First-principles data

When intermetallic VW (#74) is calculated with r2SCAN meta-GGA, the average volume per atom is 14.5 Å3/atom.
We ran r2SCAN meta-GGA on intermetallic Y₃Ru₂Hg (#123) and found that its average volume per atom is 21.5 Å3/atom.
We ran r2SCAN meta-GGA on Fe₂SbTe₃ (#6) and found that its average volume per atom is 21.4 Å3/atom.
We ran r2SCAN+rVV10 on ferroelectric (NH₄)₂SO₄ and found that its average volume per atom is 8.0 Å3/atom. As measured, it has a volume of 8.27 Å³/atom (180 K, diffraction).
When intermetallic CuAgAu₁₄ (#38) is calculated with r2SCAN meta-GGA, the average volume per atom is 17.2 Å3/atom.
When intermetallic TiPtIn₂ (#63) is calculated with r2SCAN meta-GGA, the average volume per atom is 19.7 Å3/atom.
When intermetallic La₄RhAg (#15) is calculated with r2SCAN meta-GGA, the average volume per atom is 30.0 Å3/atom.
When CBrF₃ (#14) is calculated with r2SCAN+rVV10, the average volume per atom is 16.8 Å3/atom. When CBrF3 (P21/c) is measured, the volume is 17.63 Å³/atom (2 K, diffraction).